crystal  symmetry  system  theory  remark  result  observed
ordered WS1.5Se0.5  Pm, monoclinic  atomically thin sheet, 1L nanosheet  PBE+D3(BJ)  -  mean nearest-neighbour distance 2.429 Å; vertical distance between the top and bottom atoms 3.312 Å; unit cell dimension a 3.190 Å; cell parameter along the b axis 5.519 Å  -
ordered Ba0.5Sr0.5Zr0.5Ti0.5O3  I-4, tetragonal  -  PBE  doubtful: the cell and its end members may not have kept one structure  alloy formation enthalpy from the I-42m parent compounds BaSrZr2O6 and BaSrTi2O6 4.590 meV/atom  -
RbAu  Pm-3m  -  r²SCAN+SOC  -  atomic volume 34.3 Å3/atom  volume 34.64 Å³/atom (diffraction)
hafnium tin sulfide (HfSnS4)  Imma, orthorhombic  -  PET-OMat-S (machine-learned potential)  without LO-TO splitting  highest-frequency Γ mode without LO–TO splitting 324 cm^-1  -
NaSnN  P63mc  (11-20) surface, 6.6 Å film  PBEsol  -  E_vac − E_CBM 2.65 eV  -
Al3AsN2  Cmc21  -  PBE  -  electron effective mass 0.34 mₑ  -
ordered Sc0.25In0.25Al0.5N  P2/m, monoclinic  -  PBEsol  -  mean high-frequency relative permittivity 7.629  -
B1 Si2 Ti6  P-62m, hexagonal  -  r²SCAN  -  electronic DOS in a window of about ±0.4 eV centered on the Fermi energy 0.624 states/eV per atom  -
intermetallic TiW(010) slab  Cmmm, orthorhombic  thickness t = 4.5 Å  PBE  -  work function φ 4.14 eV  -
Ba3 Nb2 O15 Sr2 Ta2  P3m1, trigonal  neutral Nb self-interstitial, 24-atom simulation cell  PBE  doubtful  total spin moment per cell 1.085 μ_B; largest single-site spin moment (m_max) 0.291 μ_B  -
corundum-type In2O3  R-3c  (0001) surface, 4.9 Å film  HSE06@PBE  -  ionization potential (IP) 6.78 eV  In2O3 (Ia-3): ionisation energy 8.15 eV
sodium copper cobalt oxide (NaCuCo2O4)  P-1, triclinic  -  r²SCAN  -  computed energy band gap 0.88 eV  -